DFT results

compound, space group, system, expt., functional, result
Na4AgVCl8, Cmmm, -, -, a test of r2SCAN+rVV10's magnetic order (no splitting calculated), average altermagnetic splitting ⟨ΔE⟩ from HSE06 0.000 eV
CsCaCo4P4, P4/mmm, -, -, r²SCAN, E_form -0.69 eV atom⁻¹
LaTi2PtAl5, I4mm, -, -, r²SCAN, V/N 18.4 Å³/atom
K4Cu5O10, Fmmm, -, -, r²SCAN, largest atomic magnetic moment 0.08 Bohr magnetons; μ_0M 0.04 T; absolute value of the spin polarization at E_F 98 %; energy advantage of parallel spin alignment over the best alternative arrangement 8 meV per magnetic atom
β-Fe2O(PO4), -, -, -, HSE, E_g (HSE06) 0.00 eV
K2NiMnCl6, P4/mbm, -, -, r2SCAN+U+rVV10, E_form -1.71 eV atom⁻¹
Ti3NiSi8, P4/mmm, -, -, r²SCAN, magnetization M 0.00 μB/atom
Li6Co3I14, P-1, -, -, r2SCAN+rVV10, largest atomic magnetic moment 2.52 Bohr magnetons; μ_0M 0.05 T; energy advantage of parallel spin alignment over the best alternative arrangement 3 meV per magnetic atom
TaPt, Cmcm, -, -, GGA-PBE, V/N 16.9 Å³/atom
InVBr3, Cmcm, -, -, r2SCAN+rVV10, largest atomic magnetic moment 2.46 Bohr magnetons; μ_0M 0.00 T; energy advantage of parallel spin alignment over the best alternative arrangement -140.4 meV per magnetic atom
CsGeIBr2, P4/mmm, -, -, HSE, computed band-gap energy 0.68 eV
SrAlO(BO3), P2_12_12_1, compare: mixture, -, GGA-PBE, V_atom (PBE) 11.75 Å³/atom; ΔE_f (PBE) -2.845 eV atom⁻¹
Li3CoO4, Cmmm, -, -, r2SCAN+U, E_form -1.58 eV atom⁻¹
FeNiAl2, Fm-3m, -, -, GGA-PBE, V/N 11.9 Å³/atom
LaCoO3, R-3c, pH: 7, -, "a Pourbaix diagram (r2SCAN, with tabulated energies of ions and oxides)", "atomic fraction lost to dissolution or gas evolution at pH 7 and 1.23 V (excluding O and H) 50 %; volume of O-bearing solid corrosion products normalized to the volume of material consumed (pH 7, 1.23 V) 0.5"
Cs2Mo3AsS2, Amm2, -, -, GGA-PBEsol, magnetization M 0.00 μB/atom
Ba2CeMoO6, I4/m, -, -, r2SCAN+U, current spin polarization P (maximized over direction) 0.0 %; largest altermagnetic band splitting 0.00 eV; mean altermagnetic band splitting 0.000 eV
BaZrN2, P4/nmm, -, -, r²SCAN, E_form -1.54 eV atom⁻¹
CsAlO2, P6_3mc, -, CsAlO2 (Fd-3m): volume = 16.60 Å³/atom (diffraction), GGA-PBE, V/N 18.1 Å³/atom
CsAuBrCl2, P4/mmm, -, -, r²SCAN, V/N 32.1 Å³/atom
V2SeBr3, Ima2, -, -, r2SCAN+U, E_form -1.00 eV atom⁻¹
antifluorite Rb2S, Fm-3m, -, -, HSE, computed band-gap energy 2.97 eV
MgMnFeF6, P4_2nm, -, -, r2SCAN+U, mass density 3.81 g/cm3; decomposition energy (negative if stable) 7 meV/atom
P4Se3S, Cmc2_1, -, -, r2SCAN+D4, V/N 28.3 Å³/atom